With PBE, we obtain for H2InCrO4 (Pm) a max. atomic spin moment m_s of 2.842 μB.
With LDA, we obtain for AlGa5Sb6 (Pm) (remark: doubtful: the gap is so narrow that the bands may be inverted) a harmonic mean of the directional hole effective masses of 0.043 m_e.
With rev-vdW-DF2, we obtain for a neutral Se vacancy (VSe) in CdPbSSe (R3m) (supercell of 28 atoms) a calculated largest eigenvalue gap in the neighborhood of the Fermi level of 0.516 eV and a calculated occupied-unoccupied gap of 0.134 eV.
Calculations on As substituting for Se (next to 3 Ti) in ZrTiS2Se2 (P3m1) (12.5% As) with r2SCAN+rVV10 (remark: doubtful) yield a net spin magnetisation per cell of 0.312 μB and a max. atomic spin moment m_s of 0.083 μB.
Calculations on the (1 0 0) surface plane of ordered Hf0.5Ti0.5Ge0.5Si1.5 (C2) (thickness t = 6.5 Å) with PET-OMat-S (machine-learned potential) yield a surface formation energy of 1.6 J/m2.
With PBE, we obtain for the (1 0 0) surface plane of Al6Co (C2/m) (thickness t = 4.3 Å) a surface formation energy of 1.2 J/m2.
With PBEsol, we obtain for beta-MoSi2 (P6222) (remark: doubtful: the gap is so narrow that the bands may be crossed or inverted) a calculated lowest direct bandgap of 0.533 eV.
With PBE, we obtain for a neutral N vacancy (VN) (next to 4 Sc and 2 Y) in YSc4N5 (C2/m) (supercell of 50 atoms) (remark: doubtful) a net spin magnetisation per cell of 0.333 μB and a max. atomic spin moment m_s of 0.009 μB.
With HSE06@PBE, we obtain for a neutral O vacancy (VO) in Al2ZnO4 spinel (supercell of 28 atoms) a calculated largest eigenvalue gap in the neighborhood of the Fermi level of 3.579 eV and a calculated occupied-unoccupied gap of 3.579 eV.
With HSE06@PBE, we obtain for P at the N position (PN) in a sheet of ZrNBr (substitution level 1/8) (remark: doubtful) an E_vac − E_VBM of 6.5 eV.
With r2SCAN, we obtain for Mn5Si3-type Y5Si3 a lattice constant a of 8.454 angstrom and a c-axis length of 6.398 angstrom. As measured, Y5Si3 (P63/mcm) has a = 8.429, c = 6.352 Å (Mn5Si3 type).
With PBEsol, we obtain for the (11-20) surface plane of ordered AlAs0.5Sb0.5 (R3m) (thickness t = 6.3 Å) a surface formation energy of 0.7 J/m2.
With vdW-DF-cx, we obtain for Au2Mn (I4/mmm) a mean density of states in a window of roughly ±0.4 eV centred on E_F of 0.358 states/eV per atom, a near-E_F spin polarization of -7.89 % and a max. atomic spin moment m_s of 3.982 μB. As measured, it has an ordered moment of 3.6 μB (powder, for Mn, 0 K, neutron diffraction).
Calculations on the (11-20) surface plane of GeSiCSn (R3m) (thickness t = 5.6 Å) with PBEsol yield a surface formation energy of 1.2 J/m2.
With PBE, we obtain for the (0 0 1) surface plane of NbYO4 (P2_1) (thickness t = 5.3 Å) an electron affinity χ of 1.1 eV.
With MACE-MPA-0+D3(BJ) (machine-learned potential), we obtain for Hf2SnGeO8 (Pm) (remark: doubtful: the cell and its end members may not have kept one structure) an E_mix (ref. HfSnO4 and HfGeO4, both P21/m) of 41.20 meV per atom.